crystal  space group  system  observed  method  remark  result
Cu1 In1 Se2  P3m1, no. 156  -  Cu1 In1 Se2 (I-42d): volume 24.26 Å³/atom (diffraction)  r2SCAN  -  volume 25 Å³ per atom
Hf1 S4 Sr2  Pbam, no. 55  +0.5% [010] uniaxial strain  -  PBEsol  -  energy relative to the unstrained cell 0.090 meV/atom; uniaxial stress, positive in tension 0.235 GPa
Co1 F6 Sn1  R$\bar{3}$, no. 148  -  -  LDA+U  -  net magnetic moment 0.4 μB per atom
ordered CuS$_{0.5}$Te$_{0.5}$  P$\bar{4}$m2, no. 115  +2.4% (100) biaxial strain  -  LDA  -  volume 20 Å³ per atom
Ba1 Cd1 In3  I4mm, no. 107  -  -  PET-OMAD-S (machine-learned potential)  -  elastic constant C44 20.66 GPa; Poisson's ratio (Hill average) 0.291; longitudinal speed of sound in a polycrystal 3.056 km/s; transverse speed of sound in a polycrystal 1.658 km/s; elastic Debye temperature 180.6 K
As3 Ga2 In1  P3m1, no. 156  -  -  r2SCAN  without LO-TO splitting  highest zone-center phonon frequency 258 cm⁻¹
Ba1 Bi1 Br1 Ca1  R$\bar{3}$m, no. 166  -  -  PET-MAD-S 1.6 (machine-learned potential)  -  shear modulus (Hill average) 13.59 GPa; Young's modulus (Hill average) 34.90 GPa; elastic constant C11 44.00 GPa; elastic constant C12 22.29 GPa; elastic constant C13 18.50 GPa; elastic constant C33 37.61 GPa
N2 Nb1 Y1  P6$_{3}$/mmc, no. 194  -  -  HISS  -  calculated smallest direct gap 0.962 eV; shear modulus (Hill average) 187.1 GPa; Young's modulus (Hill average) 455.8 GPa; elastic constant C11 502.0 GPa; elastic constant C12 152.8 GPa; elastic constant C13 133.5 GPa
Mg2Zn4S2Te3Se  C2  -  -  HISS  -  calculated band gap 2.5 eV
ordered In$_{0.25}$Ga$_{0.75}$P$_{0.75}$As$_{0.25}$  R3m, no. 160  -1% (0001) biaxial strain  -  MS0  -  volume 22 Å³ per atom
C3 Hf1 Nb1 Ti1  Imm2, no. 44  -  -  PBEsol  -  lowest optical phonon at the zone centre (negative if imaginary) 182.1 cm⁻¹; electron-phonon coupling constant λ 0.488; electrons' mean free path at 300 K 6.582 nm
AgGaP2Se4S2  C2  -  -  rVV10  -  mean electron effective mass 0.19 electron masses